{"formula": "Ni4LuY3Sb4", "sg": "P-43m, cubic", "xc": "DFT-PBEsol", "bulk modulus B [GPa]": 103}
{"formula": "NaCl", "experiment": "bulk modulus = 25 GPa (rocksalt, adiabatic)", "xc": "DFT-PBEsol", "bulk modulus B [GPa]": 27}
{"formula": "MoTa", "sg": "P4/nmm, tetragonal", "xc": "DFT-PBEsol", "bulk modulus B [GPa]": 246}
{"formula": "BN", "sg": "F-43m", "experiment": "bulk modulus = 369 GPa (cubic)", "xc": "PET-OMAD-S (machine-learned potential)", "bulk modulus B [GPa]": 363}
{"formula": "GaSc2N3", "sg": "Immm, orthorhombic", "xc": "DFT-PBEsol", "bulk modulus B [GPa]": 213}
{"formula": "AuMgSb", "sg": "F-43m, cubic", "xc": "PET-OMAD-S (machine-learned potential)", "bulk modulus B [GPa]": 70}
{"formula": "Al4AsP3", "sg": "P-43m, cubic", "xc": "GFN1-xTB (tight binding)", "bulk modulus B [GPa]": 70}
{"formula": "ZnBeSeTe", "sg": "R3m, rhombohedral", "xc": "PET-OMAD-S (machine-learned potential)", "bulk modulus B [GPa]": 60}
{"formula": "diamond (C)", "experiment": "bulk modulus = 443 GPa (diamond)", "xc": "DFT-PBEsol", "bulk modulus B [GPa]": 450}
{"formula": "RuRhAl2", "sg": "P4/mmm", "xc": "MACE-MPA-0 (machine-learned potential)", "bulk modulus B [GPa]": 204}
{"formula": "Al3NP2", "sg": "P3m1, trigonal", "xc": "DFT-PBEsol", "bulk modulus B [GPa]": 102}
{"formula": "Ta2MoC3", "sg": "P-3m1, trigonal", "xc": "DFT-PBEsol", "bulk modulus B [GPa]": 348}
{"formula": "Ni2LiSi", "sg": "Fm-3m, cubic", "xc": "DFT-PBEsol", "bulk modulus B [GPa]": 166}
{"formula": "PdMg", "sg": "Pm-3m, cubic", "case": "at the lattice parameters of MgAu", "xc": "optB88-vdW", "bulk modulus B [GPa]": 57}
{"formula": "CdTi3C", "sg": "Pm-3m, cubic", "xc": "DFT-PBE", "bulk modulus B [GPa]": 146}
{"formula": "TiTaRu2", "sg": "P4/mmm", "xc": "DFT-PBEsol", "bulk modulus B [GPa]": 252}
{"formula": "RbO3Cl", "sg": "R3m, rhombohedral", "xc": "SevenNet-0 (machine-learned potential)", "bulk modulus B [GPa]": 16}
{"formula": "NaInSe2", "sg": "R-3m", "xc": "DFT-PBE", "bulk modulus B [GPa]": 38}
{"formula": "Cr2B", "sg": "I4/mcm", "xc": "DFT-PBEsol", "bulk modulus B [GPa]": 316}
{"formula": "wurtzite BeO", "sg": "P63mc", "case": "at 20 GPa", "experiment": "BeO (wurtzite, P63mc) at ambient pressure: bulk modulus = 222.83 GPa (298 K, isothermal, Hill average of single-crystal elastic constants, ultrasonic pulse)", "xc": "DFT-PBEsol", "bulk modulus B [GPa]": 292}
{"formula": "SnSi3", "sg": "Fmm2, orthorhombic", "xc": "DFT-PBEsol", "bulk modulus B [GPa]": 69}
{"formula": "Ru2YGe2", "sg": "I4/mmm, tetragonal", "xc": "DFT-PBEsol", "bulk modulus B [GPa]": 149}
{"formula": "TaHf2C2N", "sg": "P-3m1, trigonal", "xc": "DFT-PBEsol", "bulk modulus B [GPa]": 288}
{"formula": "KZnP", "sg": "P63/mmc", "xc": "DFT-PBEsol", "bulk modulus B [GPa]": 41}
{"formula": "rock-salt AgBr", "sg": "Fm-3m, cubic", "case": "external pressure of 4 GPa", "experiment": "AgBr (Fm-3m) at ambient pressure: bulk modulus = 40.7 GPa (298 K, adiabatic)", "xc": "PET-OMAD-S (machine-learned potential)", "bulk modulus B [GPa]": 74}
{"formula": "hcp Li", "sg": "P6_3/mmc, hexagonal", "experiment": "Li (Im-3m): bulk modulus = 11.5 GPa (compressibility)", "xc": "DFT-PBE", "bulk modulus B [GPa]": 14}
{"formula": "Ru2YSi2", "sg": "I4/mmm, tetragonal", "xc": "DFT-PBEsol", "bulk modulus B [GPa]": 164}
{"formula": "CuIrW2", "sg": "Pmm2, orthorhombic", "xc": "PET-OMat-S (machine-learned potential)", "bulk modulus B [GPa]": 269}
{"formula": "KH", "sg": "Fm-3m, cubic", "experiment": "bulk modulus = 15.6 GPa (powder, high-pressure X-ray diffraction)", "xc": "DFT-PBE", "bulk modulus B [GPa]": 14}
{"formula": "dolomite (MgCaC2O6)", "case": "external pressure of 4 GPa", "experiment": "MgCaC2O6 (trigonal, R-3) at ambient pressure: bulk modulus = 94.8 GPa (298 K, adiabatic, Hill average from measured single-crystal stiffnesses, ultrasonic pulse)", "xc": "PET-OMAD-S (machine-learned potential)", "bulk modulus B [GPa]": 113}
{"formula": "ZrSiS", "sg": "P4/nmm, tetragonal", "experiment": "bulk modulus = 141 GPa (tetragonal PbFCl-type, high-pressure synchrotron XRD)", "xc": "PET-OMAD-S (machine-learned potential)", "bulk modulus B [GPa]": 131}
{"formula": "SiSe2", "sg": "P41212", "xc": "PET-OMAD-S (machine-learned potential)", "bulk modulus B [GPa]": 18}